Compound; Symmetry; Case; observed; Theory; Result
Bi1 O6 Sn2; P42/mnm, No. 136; -; -; G0W0@r²SCAN; "quasiparticle band narrowing at the Fermi energy (G₀W₀ on top of r²SCAN) -13 %; G0W0 occupied bandwidth (r2SCAN starting point) 9.88 eV; quasiparticle renormalization factor Z at EF from G₀W₀ on top of r²SCAN 0.58"
monoclinic ZrO2; -; -; volume 11.73 Å³/atom (298 K, diffraction); r²SCAN+rVV10; atomic volume 11.7 Å³/atom
BaZrSb2O6; P-3m1; (10-10) surface; -; DFT (r2SCAN); surface energy σ 0.26 J/m^2
Hf1 Li2 Mg1 Nb2 O18 W3; P3, No. 143; -; -; hybrid DFT (HSE06); calculated energy band gap 4.58 eV
Cr1 O2; Pnma, No. 62; -; Cr1 O2 (rutile, P42/mnm): saturation magnetisation 0.647 T (293 K); DFT (r2SCAN); "site magnetic moment (max.) 1.80 μB; magnetization 0.75 T; spin polarization ratio at the Fermi energy (absolute value) 100 %; magnetic energy difference ΔE = E_other − EFM (lowest-energy other order) 54 meV per magnetic atom"
GaGeTe; R-3m; -; -; r²SCAN+rVV10; formation energy -0.28 eV per atom
PbTh3O8; P4/nbm; (21-1) surface; -; DFT (r2SCAN); ionization potential 6.21 eV
K2 Pd1 Te1; Cmcm, No. 63; -; -; r²SCAN+rVV10; "ρ_calc 4.26 g/cm3; formation energy ΔEcp relative to the most competing phases 105 meV per atom; E_coh per atom 3.00 eV per atom"
L21 Cu2ZrIn; -; -; -; r²SCAN+rVV10; incompressibility 135 GPa
Cr1 F2 Mg1 O8 P2 V1; P-1, No. 2; -; -; r²SCAN+U; formation energy -2.75 eV per atom
SnBi; Fm-3m; -; -; G0W0@r²SCAN; "G0W0 electron lifetime at 2 eV 8.5 fs; electron IMFP at 2 eV (G0W0) 14.6 nm; electron IMFP at 5 eV (G0W0) 3.6 nm; τh at 2 eV (G₀W₀) 6.5 fs; G0W0 hole inelastic mean free path at 2 eV 7.3 nm"
Mg1 Na1 Sr1; P3m1, No. 156; -; -; DFT (r2SCAN); net spin moment 0.00 μB/atom